DFT results

crystal  symmetry  system  theory  remark  result  experiment
ordered Si0.5Ge0.5  Pmma  -  DFT-PBEsol  -  cell volume per atom 21.3 Å³/atom  -
antifluorite Rb2Se  -  -0.75% (001) biaxial strain  DFT-r2SCAN  -  density 3.208 g/cc; mean nearest-neighbor separation 3.476 angstrom; shortest Rb–neighbor distance in the first coordination shell 3.476 angstrom; longest Rb–X distance (X = first-shell neighbor) 3.476 angstrom; strain perpendicular to the (001) plane 0.605 %  unstrained Rb2Se (Fm-3m): density 3.22 g/cm³
TiMo2  I4/mmm  cell parameters taken from WMo2  DFT-PBEsol  -  lowest zone-center optical phonon frequency (negative if imaginary) 221.0 1/cm; 300 K lattice-scattering resistivity in the basal plane 7.266 micro-ohm cm; c-axis ρe-ph at 300 K 15.97 micro-ohm cm; electron-phonon coupling constant λ 0.330; electron mean free path λ (300 K) 9.137 nm  -
zinc-blende CdSe  -  -2.4% strain along [001], no Poisson relaxation  rSCAN  -  calculated bandgap energy 0.99 eV  unstrained CdSe (sphalerite, F-43m): band gap 1.7 eV (300 K, direct)
ScY2AlN4  Cmmm  -  DFT-PBEsol  -  electron band mass 0.18 m₀  -
AlBN2  P3m1  -0.75% uniaxial deformation along [1-100]  DFT-PBEsol  -  reciprocal of the direction-averaged inverse hole effective mass 0.840 m₀; G_Hill 145.3 GPa; Young's modulus E in the Hill approximation 366.5 GPa; strain-induced change in total energy 0.550 meV/atom; tension-positive uniaxial stress -2.819 GPa  -
BSb  F-43m  -  DFT-PBEsol  -  cell volume per atom 17.8 Å³/atom  -
HfNiGe  F-43m  -  vdW-DF2  -  cell volume per atom 17.9 Å³/atom  -
PtAgCu2  I-4m2  -  AM05  doubtful: it includes the strain energy of another functional's geometry  E_f 0.01 eV atom⁻¹  -
ordered Mg0.5Zn0.5Se  R-3m  -  PBEsol on HSE06 bands + SOC  -  μn (directional avg., T = 300 K) 171.4 cm² V⁻¹ s⁻¹; μe,ab (300 K) 171.6 cm² V⁻¹ s⁻¹; μe along c at 300 K 171.0 cm² V⁻¹ s⁻¹; directionally averaged hole mobility at 300 K 13.18 cm² V⁻¹ s⁻¹; hole mobility in the ab plane at 300 K 16.54 cm² V⁻¹ s⁻¹; hole mobility μh along [001] at 300 K 6.450 cm² V⁻¹ s⁻¹  -
BV2  P-3m1  -  DFT-PBE  -  cell volume per atom 11.5 Å³/atom  -
rock-salt NbC  Fm-3m  at p = 2 GPa  PET-OMAD-S (machine-learned potential)  -  bulk modulus B0 273 GPa  NbC (Fm-3m): bulk modulus 307 GPa (initial value from lattice parameter compression, shock-based marker pressure scale, high-pressure X-ray diffraction)
WVC2  P-6m2  -  DFT-PBEsol  -  cell volume per atom 11.2 Å³/atom  -
body-centered cubic Li  -  at p = 2 GPa  DFT-PBE  -  DOS near EF (about ±0.2 eV) 0.466 states/eV per atom; average Fermi velocity 8.304 10⁵ m/s; Drude ħω_p (rms average over x, y and z) 6.984 eV; mean ρ0 × λ over crystal directions 8.721 10⁻¹⁶ Ω m²  Li (Im-3m) at ambient pressure: plasma energy 6.4 eV (Drude fit to optical data)
ordered Ga0.5Al0.5N  P4/mmm  -  DFT (LDA)  -  calculated minimum vertical band gap 2.323 eV  -
BeZnS2  P3m1  +2% uniaxial strain along [0001]  HSE06@PBE  -  calculated minimum vertical band gap 4.248 eV  -
hcp Ti  -  -  DFT-PBEsol  -  C13 82.07 GPa; C33 197.6 GPa; C44 41.54 GPa  C13 68 GPa (hcp, 4 K), C33 181 GPa (hcp), C44 46.7 GPa (hcp)
RuRhNiAl3  P4mm  -  DFT-PBEsol  -  C33 353.8 GPa; C44 119.2 GPa; Poisson's ratio (Voigt–Reuss–Hill average) 0.263; longitudinal sound speed in the polycrystalline material 6.832 km s⁻¹; transverse elastic wave velocity in the polycrystal 3.876 km s⁻¹; elastic-constant Debye temperature TD 549.7 K  -
Lu2InN3  P-3m1  -  DFT (LDA)  -  calculated minimum vertical band gap 1.928 eV  -
zinc-blende ZnSe  F-43m  at p = 1 GPa  r²SCAN+D3(BJ)  -  cell volume per atom 22.1 Å³/atom  ZnSe (F-43m) at ambient pressure: volume 22.76 Å³/atom (diffraction)
ordered PbTe0.75Se0.25  Pm-3m  -  DFT (LDA)  doubtful: the cell and its end members may not have kept one structure  energy relative to the composition-weighted average of PbSe and PbTe in their Fm-3m forms 24.34 meV/atom  -
cubic Laves phase LaAl2  -  -  PET-OMAD-S (machine-learned potential)  without LO-TO splitting  highest optical phonon frequency at Γ 306 1/cm  -
hcp Y  P63/mmc  -  DFT-PBE  -  cell volume per atom 32.7 Å³/atom  volume 33.01 Å³/atom (diffraction)
TiCoAg2  P4mm  -  PW91  doubtful: it includes the strain energy of another functional's geometry  E_f 0.00 eV atom⁻¹  -
Ta2HfC3  I4/mmm  on the lattice of Ta2NbC3  DFT-PBEsol  -  300 K lattice-scattering resistivity in the basal plane 16.49 micro-ohm cm; c-axis ρe-ph at 300 K 12.88 micro-ohm cm; electron-phonon coupling constant λ 0.597; electron mean free path λ (300 K) 6.187 nm  -
BeZnSe2  R3m  ε_biax = +1.5% in the (0001) plane, all other strains zero  DFT-PBEsol  -  strain-induced change in total energy 3.926 meV/atom; mean biaxial stress (tension positive) 2.358 GPa  -
Ti2VC3  I4/mmm  -  PET-OMAD-S (machine-learned potential)  without LO-TO splitting  highest optical phonon frequency at Γ 714 1/cm  -
YScInN3  P3m1  -  LAK  -  calculated bandgap energy 1.74 eV  -
scheelite-type NaO4Re  -  -  DFT-PBE  -  calculated bandgap energy 3.59 eV  -
B2NP  P3m1  under +5.4% shear between [11-20] and [1-100]  GFN1-xTB (tight binding)  -  strain-induced change in total energy 14.11 meV/atom; shear stress 9.156 GPa  -
Sc2Ge  P63/mmc  -  PET-OMAD-S (machine-learned potential)  -  C44 51.87 GPa; Poisson's ratio (Voigt–Reuss–Hill average) 0.270; longitudinal sound speed in the polycrystalline material 5.363 km s⁻¹; transverse elastic wave velocity in the polycrystal 3.013 km s⁻¹; elastic-constant Debye temperature TD 375.3 K  -
Ba2NCl  R-3m  -  LAK  -  cell volume per atom 28.4 Å³/atom  -